- rhombohedral Si4C3Ge in R3m: r²SCAN electronic DOS in a window of about ±0.2 eV centered on the Fermi energy 0.216 states/eV per atom
- wurtzite InAs in P63mc, +1% biaxial strain in the (0001) plane, other dimensions held: HSE computed band gap Eg 0.42 eV; vs experimental value: InAs (wurtzite, P63mc): band gap = 0.44 eV (nanostructure, 300 K, polarized photocurrent spectroscopy)